RPBE run on cubic CsPbCl3 (Pm-3m) finished: B0 = 19 GPa [experiment: bulk modulus 20.5 GPa (cubic perovskite, 323 K, adiabatic, from single-crystal constants, pulse ultrasonic elastic constants)]
r2SCAN run on Nb4C3N (Pm-3m) finished: B0 = 315 GPa
PBE run on HfZr3O8 (Pmm2) finished: B0 = 167 GPa
SevenNet-0 (machine-learned potential) run on TaRuO4 (Pmn21) finished: B0 = 207 GPa
MACE-MPA-0 (machine-learned potential) run on CoAgCu2 (Cmmm) finished: B0 = 131 GPa
EAM (force field) run on PtAgCu2 (P2) finished: B0 = 133 GPa
PBE run on La3TlC (Pm-3m) finished: B0 = 56 GPa
MACE-MPA-0 (machine-learned potential) run on CTiO4 (I41/amd) finished: B0 = 187 GPa
PET-MAD-S 1.6 (machine-learned potential) run on WTiO4 (Cmmm) finished: B0 = 242 GPa
MACE-MPA-0 (machine-learned potential) run on CaY2FeO6 (R-3) finished: B0 = 83 GPa
PET-OMat-S (machine-learned potential) run on cubic elpasolite Cs2NaYF6 finished: B0 = 31 GPa
GFN1-xTB (tight binding) run on rock-salt VN finished: B0 = 163 GPa [experiment: VN (Fm-3m): bulk modulus 268 GPa (single crystal, film, Voigt-Reuss-Hill average of measured single-crystal elastic constants)]
MACE-MPA-0 (machine-learned potential) run on ZrTiMoSi6 (P2) finished: B0 = 189 GPa
PBE+D3(BJ) run on Mg2Cl3Br (P3m1) finished: B0 = 21 GPa
PBEsol run on Ag2SiO3 (Pmmn) finished: B0 = 115 GPa
PET-MAD-S 1.6 (machine-learned potential) run on Sc5Al3N8 (P3m1) finished: B0 = 157 GPa
MACE-MPA-0+D3(BJ) (machine-learned potential) run on Ga2TeSe (P3m1) finished: B0 = 31 GPa
MACE-MPA-0 (machine-learned potential) run on SrSc2ZrO6 (P21/c) finished: B0 = 89 GPa
PET-OMat-S (machine-learned potential) run on Ba2LaRu3O9 (P-3m1) finished: B0 = 159 GPa
SevenNet-l3i5 (machine-learned potential) run on BaSrSnTiO6 (Pmm2) finished: B0 = 133 GPa
PET-OMat-S (machine-learned potential) run on CuO (Fm-3m) finished: B0 = 169 GPa
TPSS run on Ta (Im-3m) finished: B0 = 209 GPa [experiment: bulk modulus 200 GPa (bcc)]
RPBE run on Ba2AlTaO6 (Fm-3m) finished: B0 = 147 GPa
PBE run on B1 InN finished: B0 = 162 GPa [experiment: bulk modulus 170 GPa]
PET-OMat-S (machine-learned potential) run on Zr2Ti2Ge3Si5 (C2) finished: B0 = 118 GPa
PET-MAD-S 1.6 (machine-learned potential) run on cubic BaCl2 (Fm-3m) finished: B0 = 31 GPa [experiment: BaCl2 (Pnma): bulk modulus 47.2 GPa]
PET-OMAD-S (machine-learned potential) run on Cd2InVAs4 (I-4) finished: B0 = 60 GPa
SevenNet-0 (machine-learned potential) run on Co3Ni4Fe (P2/m) finished: B0 = 171 GPa
MACE-MPA-0 (machine-learned potential) run on W12Pt2AgAl (P2/m) finished: B0 = 298 GPa
PBEsol+D3(BJ) run on B2 AgCd finished: B0 = 114 GPa
r2SCAN run on ZrSiC2 (P63mc) finished: B0 = 165 GPa
optB86b-vdW run on AuCu3-type ThSn3 finished: B0 = 74 GPa